DFT results

* rock-salt CaS [Fm-3m], at 3 GPa: GW (G0W0 from LDA) calculated min. direct gap 4.894 eV; vs experiment: CaS (Fm-3m) at ambient pressure: smallest direct gap = 5.34 eV
* α-quartz SiO2, +3.6% strain applied along the [0001] axis: PBEsol+D3 ΔE vs. the undeformed cell 5.747 meV per atom, uniaxial tensile stress (negative in compression) 4.226 GPa
* AgSn [P-3m1, No. 164], lattice parameters set to AgAl values: PBEsol (remark: doubtful) density of states within about 0.2 eV of the Fermi energy 0.385 states/eV per atom, mean magnitude of the group velocity on the Fermi surface 9.777 10⁵ m/s
* delafossite CuRhO2 [R-3m]: PET-OMAD-S (machine-learned potential) elastic stiffness c44 20.47 GPa, VRH Poisson's ratio 0.406, aggregate compressional wave velocity V_P 5.620 km/s, S-wave velocity of the polycrystalline material 2.239 km/s, Debye temperature Θ_D from the average sound velocity 334.5 K